Simulation summary

1. Fe2Si2O7 (C2/c): PBE+U average volume per atom 11.8 A^3/atom
2. SnSiGe₂ (R3m), (0001)-plane biaxial strain: +0.8%: DFT-PBE average volume per atom 26.1 A^3/atom
3. Co₄B₃ (C2/c), -1.5% uniaxial deformation along [010]: DFT-PBEsol average volume per atom 8.0 A^3/atom
4. PdNiGeSi (Pmn2₁), (001)-plane biaxial strain: -2%: MACE-MPA-0 (machine-learned potential) average volume per atom 14.0 A^3/atom
5. Hf₄ZnSi (I422), -1% uniaxial deformation along [110]: PET-OMAD-S (machine-learned potential) average volume per atom 18.5 A^3/atom
6. Mo₃SnS₈ (Imm2), (010)-plane biaxial strain: +1.5%: PBE+D3(BJ) average volume per atom 19.0 A^3/atom
7. HgCl₂ (Cmce): DFT-PBEsol average volume per atom 29.1 A^3/atom [measured: HgCl2 (Pnma): volume = 27.37 Å³/atom (diffraction)]
8. rock-salt BiSe: PET-OMat-S (machine-learned potential) average volume per atom 29.0 A^3/atom [measured: volume = 26.87 Å³/atom (diffraction)]
9. Zr₄Nb₂CN₅ (Pm), (100)-plane biaxial strain: -2%: SevenNet-l3i5 (machine-learned potential) average volume per atom 11.7 A^3/atom
10. Fe7CoNi6 (P4/mmm): MEAM (force field) average volume per atom 11.5 A^3/atom
11. ZrSi₄C₃Ge₂ (R3m), at 3 GPa: GFN1-xTB (tight binding) (remark: doubtful: this method may have relaxed the cell to another structure than the given one) average volume per atom 15.7 A^3/atom
12. BaGaBO₃F₂ (P6₃/m): DFT-PBEsol average volume per atom 12.2 A^3/atom [measured: volume = 12.54 Å³/atom (diffraction)]
13. In₂GaAlO₆ (P6̄m2): MACE-MPA-0+D3(BJ) (machine-learned potential) average volume per atom 11.4 A^3/atom
14. TaMoS₄ (P3̄m1), (101̄0)-plane biaxial strain: -1.6%: PBE+D3(BJ) average volume per atom 17.6 A^3/atom
15. orthorhombic ZnGeN₂ (Pna2₁): PET-OMat-S (machine-learned potential) average volume per atom 11.7 A^3/atom [measured: volume = 11.40 Å³/atom (diffraction)]
16. rutile SnO₂ (P4₂/mnm), +1.5% uniaxial deformation along [100]: rigid-ion Morse (force field) average volume per atom 12.0 A^3/atom [measured: unstrained SnO2 (P42/mnm): volume = 11.91 Å³/atom (diffraction)]